r²SCAN+rVV10 run on Am2CsCuS4 in Cmcm finished: saturation magnetic polarisation Js = 0.70 T, spin polarization at the Fermi level = 100 %
r²SCAN run on Cr3Rh4 in C2/m finished: saturation magnetic polarisation Js = 0.25 T, spin polarization at the Fermi level = 18 %
r²SCAN run on Ga3Ni12Zn in P4/mmm finished: saturation magnetic polarisation Js = 0.28 T, spin polarization at the Fermi level = -58 %
r²SCAN run on AmNp2O6 in P-3m1 finished: saturation magnetic polarisation Js = 1.08 T, spin polarization at the Fermi level = 100 %
r²SCAN run on Mg3ScY2 in P4/mmm finished: saturation magnetic polarisation Js = 0.013 T, spin polarization at the Fermi level = -14 %
r²SCAN run on F9Na2Rb3Zn in P-3m1 finished: saturation magnetic polarisation Js = 0.10 T, spin polarization at the Fermi level = -100 %
r²SCAN+U run on Br6KRb2U in C2/m finished: saturation magnetic polarisation Js = 0.086 T
r²SCAN+U+rVV10 run on Br6CoMnRb2 in P-1 finished: saturation magnetic polarisation Js = 0.081 T
r²SCAN run on Ag4Cu3F12Rb in Im-3 finished: saturation magnetic polarisation Js = 0.16 T, spin polarization at the Fermi level = -97 %
r²SCAN run on F6NaTc in R-3 finished: saturation magnetic polarisation Js = 0.20 T
r²SCAN+rVV10 run on Br6NpSr in C2/m finished: saturation magnetic polarisation Js = 0.12 T
r²SCAN run on Co8CrZr3 in R3m finished: saturation magnetic polarisation Js = 0.96 T, spin polarization at the Fermi level = -49 %
r²SCAN run on Fe3NiRh4 in Pmmm finished: saturation magnetic polarisation Js = 1.67 T, spin polarization at the Fermi level = -73 %
r²SCAN+rVV10 run on BaPdSr3 in Pmn2_1 finished: saturation magnetic polarisation Js = 0.018 T, spin polarization at the Fermi level = -10 %
r²SCAN run on AlCoFeMn in F-43m finished: saturation magnetic polarisation Js = 0.73 T, spin polarization at the Fermi level = 90 % [measured: saturation moment per atom 0.775 μB (5 K, SQUID magnetometry)]
r²SCAN run on MnNbPd6 in P4/mmm finished: saturation magnetic polarisation Js = 0.45 T, spin polarization at the Fermi level = 18 %